Simulation summary

Formula; Space group; Case; Theory; Remark; Result; observed
cubic NiPd; Pm-3m; P = 1.5 GPa; GGA-PBE; -; cell volume per atom 13.2 Å^3/atom; -
rhombohedral In2Al2BN5; R3m; -; vdW-DF-cx; -; calculated energy band gap 0.46 eV; -
trigonal Y3Si2I; P-3m1; -; GGA-PBE; doubtful: it includes the strain energy of another functional's geometry; formation enthalpy -0.90 eV/atom; -
Mg5ZnSSe5; Pm; -; PET-OMat-S (machine-learned potential); without LO-TO splitting; maximum zone-center phonon frequency (no LO-TO splitting) 336 cm⁻¹; -
SnPbSeTe; Pm; -; PET-MAD-S 1.6 (machine-learned potential); -; cell volume per atom 32.0 Å^3/atom; -
monoclinic ZrPtS4; P2/m; -; GW (G0W0 from PBE); -; calculated Eg^dir 1.385 eV; -
rhombohedral ScYO3; R32; -; r²SCAN; -; electron effective mass m* 2.42 mₑ; -
orthorhombic ordered LaAl1.5In0.5; Pmm2; biaxially strained by +2% in the (001) plane, cell otherwise fixed; PET-OMAD-S (machine-learned potential); -; "ΔE vs. the undeformed cell 7.006 meV per atom; direction-averaged in-plane stress σip (positive for tension) 2.159 GPa"; -
tetragonal ordered ZnSe0.8Te0.2; I-4m2; +4.5% shear, axes [110] and [001]; r²SCAN; -; calculated Eg^dir 1.491 eV; -
CrTi2VC4; C2/m; +1.6% biaxial strain in the (100) plane, other dimensions held; GGA-PBEsol; -; calculated energy band gap 0.00 eV; -
K2NiF4-type Rb2MgF4; -; -; GGA-PBE; doubtful; directional harmonic mean hole mass ⟨1/mh*⟩⁻¹ 4.088 mₑ; -
monoclinic ZrNb2MoN4; Cm; -; PET-OMat-S (machine-learned potential); -; formation enthalpy -0.92 eV/atom; -
rhombohedral In4AlAs2Sb3; R3m; -; GGA-PBEsol; -; cell volume per atom 31.4 Å^3/atom; -
KFeCr2O8; C2/m; +1% biaxial strain in the (001) plane; SevenNet-l3i5 (machine-learned potential); -; cell volume per atom 16.4 Å^3/atom; -
hexagonal Cu7Al2Ga2; P-6m2; -; MACE-MPA-0 (machine-learned potential); -; bulk modulus B0 111 GPa; -
WMoCuAl5; P4/mmm; -1.6% biaxial strain in the (001) plane; DFT-LDA; doubtful; density of states within about 0.2 eV of the Fermi energy 0.119 states/eV per atom; -
tetragonal Cd4CBr4; I4/mmm; -; r²SCAN; -; cell volume per atom 21.9 Å^3/atom; -
tetragonal PbCaZr2O6; P4/mmm; -; rev-vdW-DF2; doubtful; directional harmonic mean hole mass ⟨1/mh*⟩⁻¹ 1.862 mₑ; -
hexagonal zinc selenide; -; -; GGA-PBE; without LO-TO splitting; maximum zone-center phonon frequency (no LO-TO splitting) 202 cm⁻¹; ZnSe (zinc blende, F-43m): highest zone-centre phonon 205 cm⁻¹ (powder, 300 K, Raman scattering)
hexagonal Au2PdSn; P-6m2; -; GGA-PBE; -; cell volume per atom 21.6 Å^3/atom; -
WPN3; Amm2; -; GGA-PBEsol; -; "volumetric mass density 6.402 g/cm^3; avg. NN distance rNN 1.710 angstrom; unit-cell edge length a 2.755 angstrom; unit-cell parameter b 5.341 angstrom; c-axis lattice parameter 9.055 angstrom; average nearest-neighbor distance at the 5-coordinate W site 2.014 angstrom"; -
tetragonal MnCo4Ni3; P-4m2; +1.6% (100) biaxial strain; PET-OMat-S (machine-learned potential); -; cell volume per atom 11.2 Å^3/atom; -
cubic tricobalt tetroxide; -; -; GGA-PBE; not the ground state; cell volume per atom 9.6 Å^3/atom; volume 9.37 Å³/atom (diffraction)
InAl4P2As3; R3m; +1% uniaxial strain along [0001]; PBE+D3(BJ); -; calculated Eg^dir 1.089 eV; -
ZnGeN2; P21/c; -; MACE-MPA-0 (machine-learned potential); -; cell volume per atom 12.4 Å^3/atom; ZnGeN2 (Pna21): volume 11.40 Å³/atom (diffraction)
monoclinic YGa3Al4N8; Cm; -; mBJ+SOC; -; calculated energy band gap 3.51 eV; -
Nb2Mo2S5Se3; P3m1; -; GFN1-xTB (tight binding); -; density of states within about 0.4 eV of the Fermi energy 0.497 states/eV per atom; -
orthorhombic Ta2TiC3; Immm; -0.5% (010) biaxial strain; GGA-PBE; -; "longest Ti bond length in the first coordination shell 2.222 angstrom; ε⊥ (normal to the (010) plane) 0.168 %"; -
tetragonal In3GaP2As2; P-4m2; -; optB86b-vdW; doubtful: it includes the strain energy of another functional's geometry; formation enthalpy -0.21 eV/atom; -
BaCd2Cr6O12; P-6; -; PBE+U; -; cell volume per atom 11.3 Å^3/atom; -
ordered MgI1.25Br0.75; -; two-dimensional structure, +4.5% in-plane biaxial strain; GGA-PBEsol; -; electron affinity (EA) 3.01 eV; -
monoclinic AlB4N5; Cm; P = 8 GPa; GFN1-xTB (tight binding); -; calculated energy band gap 1.50 eV; -